DFT (LDA) run on Ti2SiAsTe2 (P-4m2) finished: cell volume per atom = 19.9 Å3/atom
hybrid DFT (HSE06) run on titanium diselenide (R-3m) finished: calculated VBM–CBM gap = 0.00 eV [measured: TiSe2 (P-3m1): band gap = 0.07 eV]
DFT (r2SCAN) run on LiAl2B6 (P6/mmm) finished: ρ_calc = 2.786 g/cm3, mean nearest-neighbour distance = 1.939 Å, lattice constant a = 5.190 Å, lattice parameter c = 3.214 Å, mean Li-site bond distance (CN = 12) = 2.360 Å
SevenNet-l3i5 (machine-learned potential) run on Ru2Rh3Ag3 (Pmm2) finished: K0 = 161 GPa